SevenNet-l3i5 (machine-learned potential) run on rhombohedral Hf₂Nb₂TiC₅ (R3m, no. 160) finished: volume = 12 Å³ per atom
LDA run on cubic perovskite KMgF₃ (Pm-3m, no. 221) finished: volume = 12 Å³ per atom; vs measured: volume = 12.70 Å³/atom (diffraction)
MEAM (force field) run on osbornite (TiN), ε_[001] = +3%, uniaxial finished: volume = 10 Å³ per atom; vs measured: unstrained TiN (Fm-3m): volume = 9.49 Å³/atom (diffraction)
PET-OMAD-S (machine-learned potential) run on cubic CsTlBr₃ (Pm-3m, no. 221) finished: volume = 37 Å³ per atom